Task: estimate the r²SCAN+rVV10 result for cubic HfSn (P2_13).
Answer: surface energy γ of the lowest-energy face in its most stable termination 0.83 J/m2 and electron work function for the energetically most favorable surface orientation and termination 4.60 eV

Task: estimate the the study of a defect (r²SCAN, against HSE06's band edges) result for a copper interstitial defect in monoclinic As3Ge2Mg2P (C2).
Answer: defect formation energy (DFE) with EF at the center of the band gap, under defect-favoring growth conditions 1.41 eV and formation energy of the interstitial with the Fermi level at midgap, referenced to the pure element 1.14 eV

Q: What does an estimate of Ce³⁺'s light (r²SCAN+U ΔSCF and a learned potential's force constants, scaled to measurement) give for trigonal LuO3Y (P3m1)?
A: The predicted energy of the 5d–4f luminescence of Ce³⁺ is 2.64 eV.

Q: What does r²SCAN give for monoclinic BN4Zr5 (C2/m)?
A: The V/N is 12.6 A^3/atom.

Task: estimate the HSE06 result for Gd8Lu7IrO24 (P-1) (remark: the magnetic order is undecided).
Answer: highest magnetic moment on any atom 6.87 Bohr magnetons, volume magnetization μ0M 0.00 T and energy by which FM order is favored over the best competing order -1 meV per magnetic atom

Task: estimate the r²SCAN result for orthorhombic Ge4NdNi2Sr(010) surface (Amm2) (non-spin-polarized).
Answer: WF 3.75 eV

Q: What does r²SCAN give for triclinic Fe3In2Mn4 (P-1)?
A: The lowest antisite pair formation energy is 0.01 eV.

Q: What does r²SCAN give for layered perovskite IrO4Sr2?
A: The Wulff shape elongation is 1, the Wulff shape flatness is 1.37, the proportion of the equilibrium particle surface occupied by the dominant facet type is 42 %, the average surface energy of the equilibrium crystal shape is 0.906 J/m2, the nanoparticle formation energy (size 5 nm) is -2.083 eV per atom and the sphericity Ψ of the equilibrium particle shape is 0.87.

Q: What does r²SCAN+rVV10 give for rhombohedral KLaTe2 (R-3m)?
A: The modulus of rigidity is 17 GPa and the modulus of elasticity is 43 GPa.

Task: estimate the r²SCAN result for ZrPd6Tl (P4/mmm).
Answer: density ρ 11.89 g cm⁻³, formation energy with respect to competing phases -17 meV atom⁻¹, cohesive energy (E_coh) 4.63 eV per atom and Fermi-level density of states 0.18 per eV per atom

In experiments on BaO4W (I41/a), the density is 6.35 g/cm³ (tetragonal).
Task: estimate the HSE06+D3 result for scheelite-type BaO4W.
Answer: calculated direct gap Eg^dir 6.48 eV, calculated band gap in the presence of spin-orbit coupling 6.36 eV, density ρ 6.51 g cm⁻³ and formation energy with respect to competing phases -71 meV atom⁻¹

Q: What does r²SCAN with the RPA's correction give for a neutral vacancy on the carbon sublattice in orthorhombic CTaV2 (Cmcm)?
A: The formation energy of a neutral C vacancy including the random phase approximation correction is 3.52 eV.